hybrid DFT (HSE06) predicts that the point defect La_{Fe} in rhombohedral FeBiO₃ (1 out of 6) has a calculated max. energy gap near EF of 2.540 eV, a calculated HOMO-LUMO gap of 2.540 eV, a net spin magnetisation per cell of 5 Bohr magnetons and a largest single-site spin moment (m_max) of 4.166 Bohr magnetons.
DFT (PBEsol) gives Ti₃CN₂ (101̄0) (#164) (7.9-Å-thick slab) (remark: doubtful: it includes the strain energy of another functional's geometry) an E_surf of 3.43 J m⁻².
DFT (PBE) predicts that PbSn₂Ge₃Si₄ (#6) has a formation energy from the elements of 0.19 eV per atom.
HSE06@PBE predicts that a (11-20) film of KYF4 (about 8 Å thick (on the ordered crystal's own axes)) has a calculated energy band gap of 8.45 eV.
DFT (PBEsol) predicts that ordered Sb₂Se₀.₅Te₂.₅ (#12) has a softest optical mode frequency at q = 0 (negative if unstable) of 38.65 1/cm.
As measured, ZnO (P63mc) has an electron affinity of 4.5 eV. PBEsol+D3 gives rock-salt ZnO (001) (#225) (10.8-Å-thick slab) an electron affinity of 3.76 eV.
When BN (hexagonal (layered), P63/mmc) is measured, the smallest direct gap is 6.42 eV (film, 300 K, photocurrent excitation spectroscopy). HSE06@PBE gives a 2D form of r-BN (#160) (2 layers thick) a calculated direct band gap of 6.001 eV.
DFT (r2SCAN) gives a sheet of W2MoReSe4S4 a net spin moment of 0.08 μB/atom.
PBE+D3(BJ) gives Al5NP4 (Imm2) (remark: doubtful: it includes the strain energy of another functional's geometry) a formation energy from the elements of -0.66 eV per atom.
In experiments on GeBi2Te4 (R-3m), the band gap is 0.2 eV (0 K). hybrid DFT (HSE06) predicts that GeBi₂Te₄ (#166) has a calculated energy band gap of 0.88 eV.
SevenNet-0 (machine-learned potential) gives ScLaSi (#139) a formation energy from the elements of -0.64 eV per atom.
DFT (PBEsol) predicts that SnCs₂BrCl₅ (100) (#107) (11.1-Å-thick slab) has an electron affinity of 4.59 eV.
PBEsol+U gives RuTiO₄ (100) (#65) (9.7-Å-thick slab) a density of electronic states g(E) within roughly 0.2 eV on either side of the Fermi level of 0.523 states/eV per atom, a spin polarization near EF of -22.65 % and a largest single-site spin moment (m_max) of 1.439 Bohr magnetons.
rev-vdW-DF2 gives Mo2S3Se (P-6m2) a lattice parameter a of 3.199 Å and a length of lattice vector c of 25.01 Å.
DFT (PBEsol) predicts that the neutral point defect Hᵢ in anatase TiO₂ (cell size N_atoms = 30) has a max. displacement of host atoms of 0.311 Å.
DFT (PBE) gives Bi₄PO₄Cl (#12) a calculated energy band gap of 0.45 eV.
optB88-vdW predicts that delafossite CrAgO₂ (101̄0) (4.4-Å-thick slab) (remark: not the ground state) has a largest single-site spin moment (m_max) of 3.839 Bohr magnetons.
DFT (LDA) predicts that ordered W₀.₅Mo₀.₅N (100) (#58) (4.9-Å-thick slab) has an E_vac − EF of 5.00 eV.
vdW-DF-cx predicts that a sheet of NbSSe (R3m) (4 layers) has a density of electronic states g(E) within roughly 0.2 eV on either side of the Fermi level of 0.907 states/eV per atom.
DFT (PBEsol) gives the neutral point defect Yᵢ in rock-salt YAs (32-atom host supercell, Y-rich regime) an E_form of 3.85 eV.
DFT (PBE) predicts that Au substituting for Mg in MgVAs2 (P63/mmc) (1 in 8) has a substitution energy E_sub of 1.40 eV.
DFT (PBEsol) predicts that the (100) surface of Mg3H2Cl4 (I4/mmm) (7.3 Å film) has a vertical distance between the film's topmost and bottommost nuclei of 7.527 Å and a shortest nearest-neighbor distance of 1.810 Å.
revPBE gives NiSi₂ (0001) (#164) (5.3-Å-thick slab) (remark: doubtful) a density of electronic states g(E) within roughly 0.2 eV on either side of the Fermi level of 0.891 states/eV per atom.
PBE+D3(BJ) predicts that the neutral point defect Asᵢ in gray As (#166) (cell size N_atoms = 32) has a calculated HOMO-LUMO gap of 0.000 eV.
DFT (PBE) gives ZnMg₂STe₂ (112̄0) (#156) (4.3-Å-thick slab) an ionisation energy of 5.80 eV.
In experiments on Mo0.5W0.5Se2 (monolayer, P63/mmc), the optical gap is 1.63 eV (monolayer, 12 K, photoluminescence). r²SCAN+D3(BJ) predicts that the point defect S_{Se} (next to 3 W) in ordered Mo₀.₅W₀.₅Se₂ (#187) (1 out of 16) has a calculated max. energy gap near EF of 1.024 eV and a calculated HOMO-LUMO gap of 1.024 eV.
DFT (PBE) predicts that ScLiTe₂ (112̄0) (#160) (9.2-Å-thick slab) (remark: doubtful: it includes the strain energy of another functional's geometry) has an E_surf of 0.01 J m⁻².
DFT (r2SCAN) predicts that the point defect Si_{Al} (next to 8 Al and 4 Cu) in Al₃Cu₂ (#139) (1 out of 15) has a substitution energy E_sub of 0.54 eV.
MACE-MPA-0 (machine-learned potential) gives the point defect Fe_{Ir} in Co₃IrSi₄ (#146) (1 out of 4) a substitution energy E_sub of 0.08 eV.
PW91 gives the point defect Bi_{Ni} in NiS (#166) (1 out of 14) (remark: doubtful: it includes the strain energy of another functional's geometry) a substitution energy E_sub of 0.85 eV.
DFT (PBEsol) gives the neutral point defect Cᵢ in cubic TaC (32-atom host supercell, C-rich regime) an E_form of 5.45 eV.
DFT (LDA) predicts that CoTi (#221) has a density of electronic states g(E) within roughly 0.4 eV on either side of the Fermi level of 1.249 states/eV per atom and a largest single-site spin moment (m_max) of 0.000 Bohr magnetons.